Calculated properties

## natisite-type Li₂VSiO₅
DFT (r2SCAN) results
maximum magnetic moment on an individual atom: 0.70 μB
magnetisation μ0M: 0.13 T
E(lowest non-FM order) − E(FM): 0.0 meV per magnetic atom
observed: ordered moment = 0.63 μB (for V, 1.44 K, neutron powder diffraction)

## rhombohedral CoWCl₅ [R3m, No. 160]
r2SCAN+U+rVV10 results
maximum magnetic moment on an individual atom: 2.55 μB
magnetisation μ0M: 0.00 T
E(lowest non-FM order) − E(FM): -98.7 meV per magnetic atom

## tetragonal RbFePdF₆ [P4/nmm, No. 129]
r2SCAN+U results
maximum magnetic moment on an individual atom: 3.95 μB
magnetisation μ0M: 0.25 T

## tetragonal MnNbO₄ [I4₁md, No. 109]
r2SCAN+U results
maximum magnetic moment on an individual atom: 3.39 μB
magnetisation μ0M: 0.69 T

## Li3Tc2O8 [R-3m]
DFT-PBE results
maximum magnetic moment on an individual atom: 0.21 μB
magnetisation μ0M: 0.07 T
abs(P(EF)): 98 %
E(lowest non-FM order) − E(FM): 3 meV per magnetic atom

## monoclinic Ca₂CrSbO₆ [P2₁/c, No. 14]
r2SCAN+U results
maximum magnetic moment on an individual atom: 2.44 μB
magnetisation μ0M: 0.30 T
E(lowest non-FM order) − E(FM): 2 meV per magnetic atom
observed: ordered moment = 2.564 μB (for Cr, 2 K, neutron powder diffraction), saturation moment per atom = 0.235 μB (polycrystal, 2 K, magnetization)

## orthorhombic ScMoI₂Cl₄ [Pmma, No. 51]
r2SCAN+U results
maximum magnetic moment on an individual atom: 2.14 μB
magnetisation μ0M: 0.00 T
E(lowest non-FM order) − E(FM): -138 meV per magnetic atom

## monoclinic Ba₂CoO₄ [P2₁/c, No. 14]
PBE0 results
maximum magnetic moment on an individual atom: 3.03 μB
magnetisation μ0M: 0.00 T
E(lowest non-FM order) − E(FM): -5 meV per magnetic atom
observed: ordered moment = 2.69 μB (for Co, at 5 K, by neutron diffraction, on a single crystal)